GeHfO3 (R3m)
functional: PBEsol
average volume per atom: 14.0 Å^3/atom

platinum monoboride (P-3m1)
functional: PBEsol
product of resistivity and electron mean free path along the c direction: 90.49 10⁻¹⁶ Ω m²

AlGa3Se4F4 (P3m1)
functional: PET-MAD-S 1.6+D3(BJ) (machine-learned potential)
remark: without LO-TO splitting
highest-frequency Γ mode without LO–TO splitting: 812 1/cm

BaAu2P4 (Fddd), +2% biaxial strain in the (010) plane, other dimensions held
functional: GLLB-SC
calculated minimum direct band gap: 1.059 eV

Mg3Zn2O5 (R-3m)
functional: PBEsol
wavenumber of the lowest-lying optical phonon at the Brillouin zone centre (negative if imaginary): 91.58 1/cm
mean electronic dielectric constant ε∞: 3.841
directionally averaged lattice thermal conductivity κL at 300 K: 9.493 W/mK
κL (⊥ c, 300 K): 11.11 W/mK
phonon thermal conductivity along the c-axis at 300 K: 6.269 W/mK
mean phonon thermal conductivity κph at 300 K, excluding phonon-isotope scattering: 9.741 W/mK

TiMo2Al (Ama2)
functional: r²SCAN
formation energy from the elements: -0.28 eV atom⁻¹

lithium thioindate (I41/amd)
functional: PBEsol
remark: without LO-TO splitting
highest-frequency Γ mode without LO–TO splitting: 307 1/cm
experiment: LiInS2 (Pna21): highest zone-centre phonon 400.4 cm⁻¹ (single crystal, polarized infrared reflectivity fit)

CuPt-ordered GaAlAs2
functional: PBEsol
calculated minimum direct band gap: 0.679 eV

ZnCdHfO4 (Amm2)
functional: HSE06
remark: doubtful: it includes the strain energy of another functional's geometry
formation energy referenced to the Cmmm phases of Zn2HfO4 and Cd2HfO4: 37.36 meV/atom

KGeP (P3m1)
functional: PBEsol
elastic tensor component C13: 18.96 GPa
elastic tensor component C33: 60.20 GPa
elastic tensor component C44: 19.06 GPa
Hill-averaged Poisson ratio: 0.247
longitudinal sound velocity vl (polycrystalline): 4.694 km/s
aggregate shear-wave velocity VS: 2.722 km/s

Pb2HgSSe2 (P3m1)
functional: SevenNet-0 (machine-learned potential)
B0: 27 GPa

Sc2AlN3 (Pmmm)
functional: HLE17
effective mass of electrons: 0.33 mₑ

NaRa2O6I (Fm-3m)
functional: LDA
effective mass of electrons: 0.42 mₑ

LaFClI (R3m)
functional: rVV10
Voigt–Reuss–Hill shear modulus: 14.90 GPa
Hill-averaged Young's modulus: 38.54 GPa
elastic tensor component C11: 90.33 GPa
elastic tensor component C12: 40.81 GPa
elastic tensor component C13: 11.81 GPa

chalcopyrite zinc germanium arsenide, uniaxial strain ε = -3% along [100]
functional: evGW0@r²SCAN
calculated minimum direct band gap: 1.125 eV
experiment: unstrained ZnGeAs2 (chalcopyrite, I-42d): band gap 1.15 eV (300 K)

Sc4Hf2AlInC2 (I4/mmm)
functional: PET-OMat-S (machine-learned potential)
average volume per atom: 18.3 Å^3/atom

Zn2SnSe3S (Cm)
functional: PBEsol
longitudinal sound velocity vl (polycrystalline): 3.588 km/s
aggregate shear-wave velocity VS: 2.069 km/s
θD from the mean sound velocity: 236.6 K

Hf2ZrSnSe8 (P3m1)
functional: rVV10
B0: 35 GPa

CsKPb2O3 (C2)
functional: LDA
effective mass of electrons: 0.50 mₑ

Cd4Zn2Se3STe2 (C2)
functional: SCAN+rVV10
effective mass of electrons: 0.09 mₑ

InAlWO6 (P-31c), (0001) biaxial strain, ε∥ = +3%, ε⊥ = 0
functional: PBEsol
calculated band-gap energy: 2.30 eV

Ti3CuAl2 (P2/m)
functional: LDA
calculated band-gap energy: 0.00 eV

PdNi2Zn3 (P4/mmm)
functional: PBEsol
average volume per atom: 12.2 Å^3/atom

Ag4Pt2GaGe (P-6m2)
functional: SevenNet-l3i5 (machine-learned potential)
average volume per atom: 18.0 Å^3/atom

Ga5AlP4As2 (P3m1), +2% [11-20] uniaxial strain, lateral dimensions fixed
functional: GFN1-xTB (tight binding)
wavenumber of the lowest-lying optical phonon at the Brillouin zone centre (negative if imaginary): 33.76 1/cm

ZrSi2CGe2 (Imm2), +1.5% biaxial strain in the (100) plane
functional: PET-OMat-S (machine-learned potential)
average volume per atom: 19.2 Å^3/atom

TaPtSe3Te (Cm), biaxially strained by -1.2% in the (100) plane
functional: rVV10
average volume per atom: 24.1 Å^3/atom

Au3InBi2 (I4/mmm)
functional: HSE12s
remark: without LO-TO splitting
highest-frequency Γ mode without LO–TO splitting: 124 1/cm

Ag2CdVS2Te2 (Fmm2)
functional: PET-OMat-S (machine-learned potential)
wavenumber of the lowest-lying optical phonon at the Brillouin zone centre (negative if imaginary): 38.30 1/cm

LiNi2Ge (Immm)
functional: r²SCAN
average volume per atom: 11.1 Å^3/atom

CoNi2Ga3 (P4/mmm)
functional: LDA
near-Fermi-level density of states (DOS, window half-width ≈ 0.2 eV): 0.552 states/eV per atom

Hg3ZnS3Te (R3m)
functional: r²SCAN
formation energy from the elements: -0.35 eV atom⁻¹